Computed values

| formula | space group | case | theory | remark | result | experiment |
|---|---|---|---|---|---|---|
| Na2W2O7 | Cmce | - | BLYP | - | computed bandgap 3.8 eV | - |
| monoclinic Ba(N3)2 (barium azide) | P21/m, No. 11 | - | revPBE | - | ε(0) 10 | static permittivity = 7.7 |
| orthorhombic Re2P | Pnma, No. 62 | - | B3LYP | - | average volume per atom 14 A^3/atom | volume = 13.62 Å³/atom (diffraction) |
| pyrite-type platinum diantimonide | Pa-3, No. 205 | - | HSEsol | - | computed bandgap 0.1 eV | band gap = 0.11 eV (pyrite) |
| rhombohedral K3B6O10Br | R3m, No. 160 | at the r²SCAN equilibrium geometry | HSE | - | computed direct gap E_g^dir 6.65 eV | - |
| bcc rubidium | - | - | BEEF-vdW | - | unit-cell edge length a 5.730 Å | a = 5.705 Å (bcc, 293 K) |
| chalcopyrite zinc tin phosphide | - | - | revPBE+D3 | the highest of several in any direction | Γ-point LO phonon wavenumber 366 cm^-1 | - |
| tetragonal Sr2CuO2Br2 | I4/mmm, No. 139 | - | r2SCAN+D3 | - | average volume per atom 19 A^3/atom | volume = 19.50 Å³/atom (diffraction) |
| NaCl-type ytterbium arsenide | - | - | GGA-PBE | - | computed bandgap 0.0 eV | band gap = 0 eV (a metal, no gap) |
| orthorhombic cesium lead bromide | - | structure from r2SCAN with the rVV10 vdW correction | LC-ωPBE | - | computed direct gap E_g^dir 6.86 eV | - |
| YAG (YAG) | - | - | PBE0 | without LO-TO splitting | ω_max(Γ) 871 cm^-1 | highest zone-centre phonon = 857 cm⁻¹ (garnet, powder, 300 K, Raman spectroscopy) |
| cubic Bi4Si3O12 (bismuth orthosilicate) | I-43d, No. 220 | - | B3LYP | - | E_form -2.1 eV atom⁻¹ | - |
| trigonal CaI2 (calcium iodide) | P-3m1, No. 164 | - | HSE06+D3 | - | unit-cell edge length a 4.410 Å; lattice parameter c 6.789 Å | a = 4.48, c = 6.96 Å (diffraction) |
| tetragonal CsAg5Te3 | P42/mnm, No. 136 | - | vdW-DF3-opt2 | - | computed bandgap 0.0 eV | - |
| rocksalt potassium fluoride | - | - | r2SCAN0 | - | clamped-ion dielectric permittivity ε(∞) 1.87 | electronic permittivity = 1.85 (square of refractive index) |
| Ni3Ti-type TiPd3 | - | - | r2SCAN+D3 | - | average volume per atom 14 A^3/atom | TiPd3 (Pm-3m): volume = 13.94 Å³/atom (diffraction) |